Simulation summary

Crystal; Space group; Method; Theoretical E_g [eV]; experiment
Rb₂PuCl₅; Pnma; r²SCAN+rVV10; 0.96; -
ordered MgSe₀.₂S₀.₈; R-3m; HSE06; 2.95; -
o-lithium manganese(III) oxide; -; PBE; 1.37; -
CuGaTe2; P-4m2; HSE06 with spin-orbit coupling; 0.45; CuGaTe2 (I-42d): band gap = 1.24 eV (at about 300 K)
CaFe₂O₄ (calcium ferrite); P2₁; r²SCAN+U; 3.41; CaFe2O4 (orthorhombic, Pnma): band gap = 1.9 eV
RbAuF4; I4/mcm; DD-r²SCANH with spin-orbit coupling; 7.98; -
YI₃ (yttrium iodide); P6₃/mcm; r²SCAN+rVV10; 2.06; -
TlZn₂GaTe₄; Ama2; HSE06; 2.21; -